DFT results

| crystal | space group | measured | method | remark | result |
|---|---|---|---|---|---|
| tetragonal YVO4 (yttrium vanadate) | No. 141 | thermal conductivity 9.6 W/(m K) (zircon, single crystal, along a, 300 K, undoped), thermal conductivity 8.9 W/(m K) (in the basal plane, 295 K, quasi-one-dimensional flash method), thermal conductivity 9.5 W/(m K) (single crystal, along c, undoped, approximate literature average) | DFT-PBEsol | - | mean lattice thermal conductivity at 300 K 8.578 W/(m K); lattice thermal conductivity across the c axis at 300 K 7.550 W/(m K); lattice thermal conductivity along the c axis at 300 K 10.63 W/(m K); mean lattice thermal conductivity at 300 K with a single isotope of each element 8.586 W/(m K) |
| cubic MgInCl3 | No. 221 | - | DSH | - | theoretical smallest direct gap 5.221 eV |
| rhombohedral Al3B2As4Sb | No. 160 | - | DFT-HSE06 | doubtful: it includes the strain energy of another functional's geometry | formation energy -0.06 eV per atom |
| hexagonal Li6AsBi | No. 187 | - | HSE12s | - | theoretical band gap 0.65 eV |